Computed values

| compound | symmetry | system | method | remark | result | measured |
|---|---|---|---|---|---|---|
| 4H-Ge | P63/mmc | neutral Ge vacancy (site 2 of 2), 32-atom cell | GGA-PBEsol | - | mean outward relaxation of the nearest neighbours around the defect -0.310 Å; maximum host-atom displacement 0.336 Å | - |
| GaInSc2Zr2 | #187 | - | GGA-PBE | - | calculated bandgap energy 0.00 eV | - |
| FeSb | P63/mmc | (10-10) surface, 13.7 Å film | GGA-PBE | doubtful: it includes the strain energy of another functional's geometry | γ_surf 1.14 J m⁻² | - |
| 2H-GeC | - | - | GGA-PBEsol | - | highest phonon frequency at q = 0 for the cell used in the calculation 755.6 cm^-1 | - |
| Mo3NbSe8 | #25 | - | DFT-LDA | - | density of states N(E) averaged over approximately E_F ± 0.4 eV 0.277 states/eV per atom | - |
| W6Ti (110) surface | #12 | thickness t = 8.6 Å | GGA-PBEsol | - | γ_surf 3.77 J m⁻² | - |
| Cd3S2Se | #8 | neutral Cd vacancy (site 5 of 6), vs. pure elements, 36 atoms/cell | SevenNet-0 (machine-learned potential) | - | ΔE_f 3.03 eV | - |
| 2H-WTe2 | P63/mmc | sheet, 2 layers | r²SCAN | - | calculated min. direct gap 1.171 eV | - |
| Pt4SSe7 | #6 | Fe on the Pt site (site 3 of 3), substitution level 1/8 | GGA-PBEsol | - | density of states N(E) averaged over approximately E_F ± 0.4 eV 0.365 states/eV per atom | - |
| zinc-blende InP | #216 | - | MACE-MPA-0 (machine-learned potential) | - | volume 26.7 A^3/atom | volume = 25.41 Å³/atom (diffraction) |
| GaLiS2 | #33 | neutral S vacancy (site 1 of 2), vs. pure elements, 32 atoms/cell | GGA-PBEsol | - | ΔE_f 2.68 eV | - |
| Zn2Cd2Se3Te | #25 | Sb on the Se site (site 2 of 2), substitution level 1/12 | r²SCAN | doubtful | net μ_spin per cell 0.353 Bohr magnetons; maximum local spin moment 0.062 Bohr magnetons | - |